DFT results

## beta-Si3N4, +1% axial strain along [0001] at fixed cross-section
DFT-PBE results
remark: without LO-TO splitting
top optical phonon: 1015 cm-1
experimental value: unstrained Si3N4 (P63/m): highest zone-centre phonon = 1047 cm⁻¹ (Raman)

## cubic ZnRbF3, +2% equibiaxial strain in (110)
DFT-PBE results
remark: without LO-TO splitting
top optical phonon: 339 cm-1

## LuTe (space group Fm-3m, cubic), in the unit cell of LuSe
DFT-PBEsol results
remark: without LO-TO splitting
top optical phonon: 222 cm-1

## Sc2SeTe2, sheet
DFT (LDA) results
remark: without LO-TO splitting
top optical phonon: 268 cm-1

## Ba4Zr3SnO12 (space group P4/mmm), -2% biaxial strain in the (001) plane
MACE-MPA-0 (machine-learned potential) results
remark: without LO-TO splitting
top optical phonon: 672 cm-1

## MgGeN2 (space group P3m1), -1.5% biaxial strain in the (0001) plane
MACE-MPA-0+D3(BJ) (machine-learned potential) results
remark: without LO-TO splitting
top optical phonon: 818 cm-1

## chalcopyrite ZnGeAs2, +1.5% axial strain along [001] at fixed cross-section
DFT-PBE results
remark: without LO-TO splitting
top optical phonon: 251 cm-1
experimental value: unstrained ZnGeAs2 (I-42d): highest zone-centre phonon = 276 cm⁻¹ (room-temperature micro-Raman)

## Ge2Sc2Te5 (space group P-3m1, trigonal)
rVV10 results
remark: without LO-TO splitting
top optical phonon: 227 cm-1

## Ag3Ti (space group Pm-3m, cubic)
SevenNet-0 (machine-learned potential) results
remark: without LO-TO splitting
top optical phonon: 206 cm-1

## WTi (space group Cmmm, orthorhombic), +2.4% shear, axes [010] and [100]
EAM (force field) results
remark: without LO-TO splitting
top optical phonon: 285 cm-1

## wurtzite SiGe (space group P63mc), +2.4% biaxial strain in the (0001) plane
Tersoff (force field) results
remark: without LO-TO splitting
top optical phonon: 435 cm-1
experimental value: Si0.5Ge0.5 (diamond-type random alloy, Fd-3m): highest zone-centre phonon = 490 cm⁻¹ (film, 300 K, Raman scattering)

## ZrHfO4 (space group P-4m2, tetragonal), +2% uniaxial deformation along [110]
DFT-PBEsol results
remark: without LO-TO splitting
top optical phonon: 647 cm-1

## NbSc3N4 (space group Pm-3m, cubic), in the unit cell of HfSc3N4
DFT-PBEsol results
remark: without LO-TO splitting
top optical phonon: 513 cm-1

## NaInSe2 (space group R-3m), +2.4% uniaxial strain along [1-100]
PET-OMat-S+D3(BJ) (machine-learned potential) results
remark: without LO-TO splitting
top optical phonon: 202 cm-1

## AlLaPbO4 (space group I4mm, tetragonal)
SevenNet-l3i5 (machine-learned potential) results
remark: without LO-TO splitting
top optical phonon: 604 cm-1

## TiNiSb (space group F-43m, cubic), in the unit cell of NiMnSb
DFT-PBEsol results
remark: without LO-TO splitting
top optical phonon: 242 cm-1

## SiO2 (space group P6422), +1.6% biaxial strain in the (0001) plane, other dimensions held
DFT-PBEsol results
remark: without LO-TO splitting
top optical phonon: 1143 cm-1
experimental value: unstrained SiO2 (rutile (stishovite), P42/mnm): highest zone-centre phonon = 967 cm⁻¹ (Raman scattering)

## ZnGaInO4 (space group R3m, rhombohedral)
DFT-PBE results
remark: without LO-TO splitting
top optical phonon: 601 cm-1

## Mg3PAs (space group Pmm2, orthorhombic), +3% biaxial strain in (001), no Poisson relaxation
DFT-PBEsol results
remark: without LO-TO splitting
top optical phonon: 350 cm-1

## Al2PSb (space group R3m, rhombohedral), -0.8% equibiaxial strain in (0001)
DFT-PBE results
remark: without LO-TO splitting
top optical phonon: 407 cm-1

## PbVCSn (space group Pmm2, orthorhombic)
PET-MAD-S 1.6 (machine-learned potential) results
remark: without LO-TO splitting
top optical phonon: 668 cm-1

## PbSb (space group Fm-3m), on the lattice of PbBi
PET-OMat-S (machine-learned potential) results
remark: without LO-TO splitting
top optical phonon: 48 cm-1

## Sn3Ge6Si (space group R3m)
MACE-MPA-0 (machine-learned potential) results
remark: without LO-TO splitting
top optical phonon: 328 cm-1

## InAs, -3% equibiaxial strain in (001)
DFT-PBEsol results
remark: doubtful: the smearing may have much effect on the result; without LO-TO splitting
top optical phonon: 219 cm-1
experimental value: unstrained InAs (F-43m): highest zone-centre phonon = 217 cm⁻¹ (at room temperature, by Raman scattering)

## 3C-SiC (space group F-43m, cubic), -2.4% uniaxial deformation along [001]
EDIP (force field) results
remark: without LO-TO splitting
top optical phonon: 1122 cm-1
experimental value: unstrained SiC (3C (zinc blende), F-43m): highest zone-centre phonon = 797.5 cm⁻¹ (292 K, FTIR reflectance)

## Sb2SeTe2, sheet
PET-OMat-S (machine-learned potential) results
remark: without LO-TO splitting
top optical phonon: 176 cm-1

## rocksalt NaBr (space group Fm-3m, cubic)
DFT-PBE results
remark: without LO-TO splitting
top optical phonon: 123 cm-1
experimental value: NaBr (Fm-3m): highest zone-centre phonon = 135 cm⁻¹ (film, far-infrared transmission)

## NbW5 (space group Cmmm)
PET-OMAD-S (machine-learned potential) results
remark: without LO-TO splitting
top optical phonon: 248 cm-1

## CaK2NI (space group P4/mmm, tetragonal)
PET-MAD-S 1.6 (machine-learned potential) results
remark: without LO-TO splitting
top optical phonon: 388 cm-1

## In2SeS (space group P3m1), at 4.5 GPa
DFT (LDA) results
remark: without LO-TO splitting
top optical phonon: 310 cm-1

## w-BN (space group P63mc, hexagonal), -0.8% equibiaxial strain in (10-10)
r2SCAN+D3(BJ)-ATM results
remark: without LO-TO splitting
top optical phonon: 1159 cm-1
experimental value: unstrained BN (hexagonal, AA' stacking, P63/mmc): highest zone-centre phonon = 1366 cm⁻¹ (Raman spectroscopy)

## cubic perovskite MoBaO3 (space group Pm-3m, cubic), +2% equibiaxial strain in (110)
MACE-MPA-0 (machine-learned potential) results
remark: without LO-TO splitting
top optical phonon: 430 cm-1